Within PBE+SOC, HfNbCN (space group P3m1, trigonal) is found to have a DOS within ~0.2 eV of EF of 0.172 states/eV per atom and a ⟨vF⟩ of 4.679 10⁵ m/s. Within DFT (PBEsol), CuTiO2 (space group R-3m) (+3% biaxial strain in the (0001) plane) is found to have a DOS within ~0.2 eV of EF of 0.714 states/eV per atom, a ⟨vF⟩ of 2.340 10⁵ m/s, a strain-induced change in total energy of 13.88 meV per atom and an average in-plane stress (σxx + σyy)/2 (tensile > 0) of 6.267 GPa. Hf2ZrC3 (space group P-3m1, trigonal) was studied in DFT (PBE), where its DOS within ~0.2 eV of EF equals 0.140 states/eV per atom. Within DFT (PBEsol), tetragonal Nb4N3 (under biaxial strain of +3% in the (001) plane, other dimensions fixed) is found to have a DOS within ~0.2 eV of EF of 0.431 states/eV per atom, a strain-induced change in total energy of 45.37 meV per atom and an average in-plane stress (σxx + σyy)/2 (tensile > 0) of 19.34 GPa. TaNbCN (space group Cm, monoclinic) (uniaxial strain ε = +2.4% along [100]) was studied in DFT (PBEsol), where its DOS within ~0.2 eV of EF equals 0.537 states/eV per atom and its ⟨vF⟩ equals 3.277 10⁵ m/s. WSnSe4 (space group P-6m2) (+2.4% biaxial strain in the (0001) plane) was studied in DFT (PBE), where its DOS within ~0.2 eV of EF equals 0.264 states/eV per atom. L10 PtPd was studied in DFT (PBEsol), where its DOS within ~0.2 eV of EF equals 1.816 states/eV per atom. Within r2SCAN meta-GGA, Fe5CoPtCu (space group P4/mmm, tetragonal) is found to have a DOS within ~0.2 eV of EF of 0.600 states/eV per atom, a spin polarisation in the vicinity of the Fermi level of -52.47 % and a highest spin magnetic moment among all atomic sites of 3.012 Bohr magnetons. Within DFT (PBEsol), Hg6Sb3As (space group R-3m) (remark: doubtful) is found to have a DOS within ~0.2 eV of EF of 0.474 states/eV per atom. Within DFT (PBEsol), CoAuInBi (space group Pmn21, orthorhombic) is found to have a DOS within ~0.2 eV of EF of 0.613 states/eV per atom. Within PBE+D3(BJ), GeSSe (space group P-3m1, trigonal) is found to have a DOS within ~0.2 eV of EF of 0.206 states/eV per atom. Fe (space group Fm-3m) was studied in r2SCAN meta-GGA (remark: doubtful), where its DOS within ~0.2 eV of EF equals 1.593 states/eV per atom, its ⟨vF⟩ equals 3.789 10⁵ m/s, its Hill shear modulus equals 182.6 GPa, its VRH-averaged elastic modulus E equals 459.2 GPa, its C11 equals 453.7 GPa and its C12 equals 246.6 GPa. In experiments on Fe (Im-3m), the shear modulus is 82 GPa (polycrystal, electrolytic) and the Young's modulus is 212 GPa (polycrystal, 293 K, flexural resonance). Within DFT-LDA, Fe3Co2Pd5 (space group C2/m) (+1.6% biaxial strain in the (100) plane, other dimensions held) is found to have a DOS within ~0.2 eV of EF of 1.052 states/eV per atom, a spin polarisation in the vicinity of the Fermi level of -72.79 % and a highest spin magnetic moment among all atomic sites of 2.998 Bohr magnetons. Fe6CoPt (space group P4/mmm) was studied in DFT (PBE), where its DOS within ~0.2 eV of EF equals 0.603 states/eV per atom, its spin polarisation in the vicinity of the Fermi level equals -44.74 % and its highest spin magnetic moment among all atomic sites equals 2.754 Bohr magnetons. Within DFT-LDA, TaWS4 (space group P-6m2) (-1.5% biaxial strain in the (0001) plane) is found to have a DOS within ~0.2 eV of EF of 0.389 states/eV per atom, a strain-induced change in total energy of 7.731 meV per atom and an average in-plane stress (σxx + σyy)/2 (tensile > 0) of -4.838 GPa. Within optB86b-vdW, La2Au4AgAl (space group R-3m) (on the lattice of La2Au4AgPb) is found to have a DOS within ~0.2 eV of EF of 0.573 states/eV per atom. RbAu5 (space group P6/mmm, hexagonal) (sheared by +3.6% between the [1-100] and [11-20] axes) was studied in vdW-DF-cx, where its DOS within ~0.2 eV of EF equals 0.207 states/eV per atom. Within DFT (PBEsol), In2PSb (space group R3m, rhombohedral) (at 6 GPa) (remark: doubtful) is found to have a DOS within ~0.2 eV of EF of 0.050 states/eV per atom. TaN (space group P63/mmc, hexagonal) was studied in DFT (PBE), where its DOS within ~0.2 eV of EF equals 0.170 states/eV per atom and its ⟨vF⟩ equals 4.078 10⁵ m/s. Within r2SCAN meta-GGA, PtAuNi2Si4 (space group Pm) is found to have a DOS within ~0.2 eV of EF of 0.363 states/eV per atom. Within DFT-LDA, NbTaCSi (space group Pmm2, orthorhombic) (same cell size and shape as NbWCSi) is found to have a DOS within ~0.2 eV of EF of 0.453 states/eV per atom and a ⟨vF⟩ of 2.883 10⁵ m/s. Within PBE+D3(BJ), V2SSe3 (space group P3m1) (+1% biaxial strain in the (0001) plane) is found to have a DOS within ~0.2 eV of EF of 0.385 states/eV per atom, a spin polarisation in the vicinity of the Fermi level of -37.25 %, a highest spin magnetic moment among all atomic sites of 0.835 Bohr magnetons, a strain-induced change in total energy of 1.829 meV per atom and an average in-plane stress (σxx + σyy)/2 (tensile > 0) of 1.790 GPa. K2ZrWSe6 (space group P4/mmm, tetragonal) was studied in WC, where its DOS within ~0.2 eV of EF equals 0.483 states/eV per atom. Within DFT-LDA, simple cubic Sb (at 1.5 GPa) is found to have a DOS within ~0.2 eV of EF of 0.478 states/eV per atom and a ⟨vF⟩ of 15.92 10⁵ m/s. Within DFT (PBEsol), CuZn (space group Pm-3m, cubic) (same cell size and shape as AuZn) is found to have a DOS within ~0.2 eV of EF of 0.279 states/eV per atom and a ⟨vF⟩ of 13.14 10⁵ m/s. Ni5Au2 (space group C2/m, monoclinic) was studied in DFT (PBE), where its DOS within ~0.2 eV of EF equals 1.711 states/eV per atom, its spin polarisation in the vicinity of the Fermi level equals -77.67 % and its highest spin magnetic moment among all atomic sites equals 0.552 Bohr magnetons. Within optB88-vdW, SnGe (space group F-43m) (remark: doubtful) is found to have a DOS within ~0.2 eV of EF of 0.057 states/eV per atom. Within DFT (PBEsol), Cr4MnFeB4 (space group P4/m, tetragonal) (+1.5% strain along [001], no Poisson relaxation) is found to have a DOS within ~0.2 eV of EF of 0.796 states/eV per atom, a spin polarisation in the vicinity of the Fermi level of 8.05 %, a highest spin magnetic moment among all atomic sites of 1.468 Bohr magnetons, a strain-induced change in total energy of 2.780 meV per atom and an axial stress under uniaxial loading (tensile positive) of 6.670 GPa. Within DFT (PBEsol), a nanosheet of Zr2TaNbS4Se4 (biaxially strained in plane by +1.5%) (remark: doubtful) is found to have a DOS within ~0.2 eV of EF of 0.483 states/eV per atom. Within LAK, PbGe7 (space group Pmm2) (+4.5% shear strain between [100] and [010]) is found to have a DOS within ~0.2 eV of EF of 0.021 states/eV per atom. ZrTiSe4 (space group R-3m, rhombohedral) was studied in r2SCAN+rVV10, where its DOS within ~0.2 eV of EF equals 0.455 states/eV per atom. Within DFT (PBE), NbCo2 (space group Fd-3m) (on the lattice of NbRu2) is found to have a DOS within ~0.2 eV of EF of 1.826 states/eV per atom, a spin polarisation in the vicinity of the Fermi level of -9.72 % and a highest spin magnetic moment among all atomic sites of 1.382 Bohr magnetons.